Simulation summary

GGA-PBE run on In3GaSbP3 in R3m finished: longitudinal wave speed c_L in a polycrystal = 4.393 km s⁻¹, transverse elastic wave velocity in the polycrystal = 2.457 km s⁻¹, elastic-constant Debye temperature T_D = 270.6 K
GGA-PBEsol run on InGa2P2As in Cm finished: longitudinal wave speed c_L in a polycrystal = 5.184 km s⁻¹, transverse elastic wave velocity in the polycrystal = 2.953 km s⁻¹, elastic-constant Debye temperature T_D = 345.7 K
SevenNet-0 (machine-learned potential) run on diamond-cubic Ge finished: longitudinal wave speed c_L in a polycrystal = 3.395 km s⁻¹, transverse elastic wave velocity in the polycrystal = 1.504 km s⁻¹, elastic-constant Debye temperature T_D = 175.8 K; vs experiment: longitudinal speed of sound 5400 m/s (low frequency), transverse speed of sound 3.2 km/s (cubic), Debye temperature 360 K (3-layer polytype, calorimetric, fitted where Cm = half of 3R)
GGA-PBEsol run on AlGaH6 in Imma finished: longitudinal wave speed c_L in a polycrystal = 6.362 km s⁻¹, transverse elastic wave velocity in the polycrystal = 4.079 km s⁻¹, elastic-constant Debye temperature T_D = 585.2 K
LDA run on c-BAs finished: longitudinal wave speed c_L in a polycrystal = 7.760 km s⁻¹, transverse elastic wave velocity in the polycrystal = 5.016 km s⁻¹, elastic-constant Debye temperature T_D = 692.9 K; vs experiment: Debye temperature 800 K (zincblende)
GGA-PBEsol run on Al2TaNbO8 in Cm finished: longitudinal wave speed c_L in a polycrystal = 7.431 km s⁻¹, transverse elastic wave velocity in the polycrystal = 3.861 km s⁻¹, elastic-constant Debye temperature T_D = 565.6 K
GGA-PBEsol run on NaLiAl2O4 in C2221 finished: longitudinal wave speed c_L in a polycrystal = 7.390 km s⁻¹, transverse elastic wave velocity in the polycrystal = 4.051 km s⁻¹, elastic-constant Debye temperature T_D = 594.0 K
PET-MAD-S 1.6 (machine-learned potential) run on InGa4P2Sb3 in Imm2 finished: longitudinal wave speed c_L in a polycrystal = 4.387 km s⁻¹, transverse elastic wave velocity in the polycrystal = 2.523 km s⁻¹, elastic-constant Debye temperature T_D = 280.8 K
SevenNet-0 (machine-learned potential) run on vacancy-ordered double perovskite Rb2SnCl6 finished: longitudinal wave speed c_L in a polycrystal = 1.755 km s⁻¹, transverse elastic wave velocity in the polycrystal = 0.683 km s⁻¹, elastic-constant Debye temperature T_D = 72.70 K
PBE+D4 run on CsRbBrI in I4/mmm finished: longitudinal wave speed c_L in a polycrystal = 2.360 km s⁻¹, transverse elastic wave velocity in the polycrystal = 1.309 km s⁻¹, elastic-constant Debye temperature T_D = 124.3 K
GGA-PBEsol run on SnSi2Ge3 in Cmc21 finished: longitudinal wave speed c_L in a polycrystal = 5.340 km s⁻¹, transverse elastic wave velocity in the polycrystal = 3.166 km s⁻¹, elastic-constant Debye temperature T_D = 365.4 K
PET-MAD-S 1.6 (machine-learned potential) run on CdO in Fm-3m finished: longitudinal wave speed c_L in a polycrystal = 5.190 km s⁻¹, transverse elastic wave velocity in the polycrystal = 2.585 km s⁻¹, elastic-constant Debye temperature T_D = 367.2 K; vs experiment: Debye temperature 415 K (cubic)
PET-OMAD-S (machine-learned potential) run on SnGeSi4 in C2221 finished: longitudinal wave speed c_L in a polycrystal = 5.815 km s⁻¹, transverse elastic wave velocity in the polycrystal = 3.280 km s⁻¹, elastic-constant Debye temperature T_D = 384.9 K
PET-OMAD-S (machine-learned potential) run on Au in Fm-3m finished: longitudinal wave speed c_L in a polycrystal = 3.089 km s⁻¹, transverse elastic wave velocity in the polycrystal = 0.954 km s⁻¹, elastic-constant Debye temperature T_D = 126.0 K; vs experiment: longitudinal speed of sound 3.25 km/s, transverse speed of sound 1200 m/s (293 K, hard-drawn), Debye temperature 162 K (0 K, from elastic constants)
LDA run on Ca3MgSe4 in Pm-3m finished: longitudinal wave speed c_L in a polycrystal = 5.114 km s⁻¹, transverse elastic wave velocity in the polycrystal = 3.015 km s⁻¹, elastic-constant Debye temperature T_D = 347.5 K
bond-order (force field) run on zinc-blende CdSe finished: longitudinal wave speed c_L in a polycrystal = 3.661 km s⁻¹, transverse elastic wave velocity in the polycrystal = 1.793 km s⁻¹, elastic-constant Debye temperature T_D = 198.4 K; vs experiment: CdSe (P63mc): longitudinal speed of sound 3.57 km/s (single crystal, low temperature, resonant Brillouin scattering), Debye temperature 180 K; CdSe (hexagonal, class 6mm, P63mc): transverse speed of sound 1540 m/s, or 1.54 km/s (piezoelectrically stiffened shear mode v4D)
GGA-PBEsol run on HgTe in F-43m (remark: doubtful) finished: longitudinal wave speed c_L in a polycrystal = 2.702 km s⁻¹, transverse elastic wave velocity in the polycrystal = 1.209 km s⁻¹, elastic-constant Debye temperature T_D = 124.6 K; vs experiment: longitudinal speed of sound 2.76 km/s (298 K), Debye temperature 141 K (from elastic constants, from ultrasonic elastic constants)
GGA-PBEsol run on Sn2Si3GeN8 in Pm finished: longitudinal wave speed c_L in a polycrystal = 6.947 km s⁻¹, transverse elastic wave velocity in the polycrystal = 3.737 km s⁻¹, elastic-constant Debye temperature T_D = 536.2 K
GGA-PBEsol run on KTl2Bi3S6 in C2/m (remark: doubtful: it relaxed to a cell whose proportions differ from the given one's by over 8%) finished: longitudinal wave speed c_L in a polycrystal = 3.426 km s⁻¹, transverse elastic wave velocity in the polycrystal = 1.913 km s⁻¹, elastic-constant Debye temperature T_D = 213.2 K
GGA-PBE run on C in Fd-3m finished: longitudinal wave speed c_L in a polycrystal = 17.95 km s⁻¹, transverse elastic wave velocity in the polycrystal = 12.18 km s⁻¹, elastic-constant Debye temperature T_D = 2214 K; vs experiment: longitudinal speed of sound 18500 m/s (diamond), transverse speed of sound 12.31 km/s (cubic, 298 K, quasi-isotropic), Debye temperature 2200 K (diamond, single crystal, calorimetric)
GGA-PBEsol run on FeNi2Al3 in P-3m1 finished: longitudinal wave speed c_L in a polycrystal = 6.498 km s⁻¹, transverse elastic wave velocity in the polycrystal = 3.085 km s⁻¹, elastic-constant Debye temperature T_D = 456.3 K
MACE-MPA-0+D3(BJ) (machine-learned potential) run on Al3GaSbAs3 in R3m finished: longitudinal wave speed c_L in a polycrystal = 5.222 km s⁻¹, transverse elastic wave velocity in the polycrystal = 2.699 km s⁻¹, elastic-constant Debye temperature T_D = 311.6 K
PET-OMAD-S (machine-learned potential) run on rock-salt SrTe in Fm-3m finished: longitudinal wave speed c_L in a polycrystal = 3.471 km s⁻¹, transverse elastic wave velocity in the polycrystal = 2.029 km s⁻¹, elastic-constant Debye temperature T_D = 202.8 K
r²SCAN run on rock-salt CdS finished: longitudinal wave speed c_L in a polycrystal = 4.761 km s⁻¹, transverse elastic wave velocity in the polycrystal = 2.558 km s⁻¹, elastic-constant Debye temperature T_D = 311.9 K; vs experiment: CdS (P63mc): transverse speed of sound 1.79 km/s, Debye temperature 215 K (from elastic constants, low-temperature limit, T = 0); CdS (wurtzite, P63mc): longitudinal speed of sound 4.24 km/s